Simulation summary

| crystal | symmetry | case | method | remark | highest optical phonon frequency at Γ [cm^-1] | experimental value |
|---|---|---|---|---|---|---|
| tin disulfide | Fd-3m | under uniaxial strain of -1.2% in the [001] direction | r²SCAN | without LO-TO splitting | 323 | unstrained SnS2 (P-3m1): highest zone-centre phonon = 339 cm⁻¹ (single crystal, room-temperature far-infrared reflectivity) |
| Au3BLa | Pm-3m | - | HSE06 | without LO-TO splitting | 266 | - |
| indium monoselenide | C2/m | - | r²SCAN+D3(BJ) | without LO-TO splitting | 233 | InSe (γ (3R), R3m): highest zone-centre phonon = 225 cm⁻¹ (single crystal, A1 nonpolar mode, Raman scattering) |
| MgZnSi2Sb3P | P1 | - | r²SCAN | without LO-TO splitting | 428 | - |
| Ca2In2S5 | P-3m1 | (0001) biaxial strain, ε = +0.8% | r²SCAN+D3(BJ) | without LO-TO splitting | 419 | - |
| AgCl2Li | P-4m2 | - | PBEsol | without LO-TO splitting | 322 | - |
| MoSn2 | I4/mcm | - | PBEsol | without LO-TO splitting | 225 | - |
| CsFH2Sr | P4/mmm | - | r²SCAN | without LO-TO splitting | 1049 | - |
| Ba2FeO6Zr | Fm-3m | - | PET-OMat-S (machine-learned potential) | without LO-TO splitting | 613 | - |
| C5P4 | R3c | pressure: 1.5 GPa | HSE06+D3(BJ) | without LO-TO splitting | 1605 | - |
| Cd2SiO4 | I-42d | - | r²SCAN | without LO-TO splitting | 916 | - |
| Ru3V2Zn | P4/mmm | under uniaxial strain of -2.4% in the [001] direction | PET-OMAD-S (machine-learned potential) | without LO-TO splitting | 323 | - |
| Al4AsPSb2 | R3m | strained +1.2% in shear between [1-100] and [11-20] | PBEsol | without LO-TO splitting | 415 | - |
| Cd2SnTi | P4/mmm | - | PET-OMAD-S (machine-learned potential) | without LO-TO splitting | 207 | - |
| CuMnP2Sr | I-4m2 | - | r²SCAN | not the ground state; doubtful; without LO-TO splitting | 310 | - |
| Cu3Pt | Pm-3m | - | PBEsol | without LO-TO splitting | 243 | - |